When InKS2 (110) [I-42d] (10.1 Å film) is calculated with HSE06@PBE, the ionization energy is 6.05 eV. When BCoFe (010) [Ima2] (10.0 Å film) is calculated with PET-OMat-S (machine-learned potential), the surface energy is 3.22 J/m2. We ran HSE06@PBE on cristobalite silica (001) [P41212] (5.2 Å film) and found that its theoretical smallest direct gap is 5.170 eV. In the lab, bulk SiO2 (P42/mnm) shows an optical gap of 8.75 eV (single crystal, 290 K, optical absorption threshold). When Mo5W [C2/m] is calculated with rev-vdW-DF2, the density of states within about 0.2 eV of the Fermi level is 0.583 states/eV per atom. When As3BGa2 (11-20) [P3m1] (5.8 Å film) is calculated with HSE06, the electron affinity is 4.77 eV. When RuO2 [P42/mnm] is calculated with PBEsol, the lattice constant a is 4.466 Å and the lattice constant c is 3.095 Å. Experimentally, RuO2 (P42/mnm) has a = 4.51, c = 3.11 Å (tetragonal). We ran PBEsol on a nanosheet of boron phosphide and found that its ionization energy is 5.17 eV. When MoSi6W2 [C222] is calculated with PET-MAD-S 1.6+D3(BJ) (machine-learned potential), the volume is 13.0 Å³/atom.